| Compound | Symmetry | Case | experiment | Functional | Remark | Volume [A^3/atom] |
|---|---|---|---|---|---|---|
| La2S2HF | P-6m2 | - | - | PET-MAD-S 1.6+D3(BJ) (machine-learned potential) | - | 18.7 |
| Sc5AlTe4 | I4/m | at a pressure of 0.5 GPa | - | DFT (PBEsol) | - | 23.9 |
| TiNiAl6 | C2/m | at a pressure of 5 GPa | - | DFT-LDA | - | 13.7 |
| CsYHgSe3 | Cmcm | +1.5% uniaxial strain parallel to [010] | unstrained CsYHgSe3 (Cmcm): volume 30.65 Å³/atom (153 K, diffraction) | r2SCAN meta-GGA | - | 32.3 |
| VFeCoGa | P42/mmc | - | - | DFT (PBEsol) | - | 11.3 |
| AlAgF6 | R-3 | -1% uniaxial strain parallel to [0001] | - | r2SCAN meta-GGA | - | 11.7 |
| BaAsTe2F | C2/m | - | - | PET-MAD-S 1.6+D3(BJ) (machine-learned potential) | doubtful: it relaxed to a cell whose proportions differ from the given one's by over 8% | 28.6 |
| SrSnSe2 | P4/mmm | - | - | WC | - | 28.1 |
| B19 TiPd | Pmma | - | TiPd (Pm-3m): volume 16.08 Å³/atom (diffraction) | HSE06 hybrid DFT | - | 15.4 |
| FeMo4CoAl6 | Amm2 | - | - | HSE06 hybrid DFT | - | 14.2 |
| Sc5S6 | C2/m | - | - | DFT (PBEsol) | - | 18.3 |
| Sb7O5F11 | C2 | - | - | DFT (PBEsol) | - | 14.6 |
| ZrMnIrGe | F-43m | - | - | HISS | - | 14.7 |
| AlMo5 | Cmmm | -0.75% biaxial strain in the (010) plane | - | HSEsol | - | 14.9 |
| TaV2Ni6Mg3 | Cmmm | - | - | DFT (PBEsol) | - | 12.9 |
| As2Se3 | C2/m | at 4.5 GPa | As2Se3 (C2/m) at ambient pressure: volume 23.13 Å³/atom (diffraction) | PET-OMAD-S+D3(BJ) (machine-learned potential) | - | 19.8 |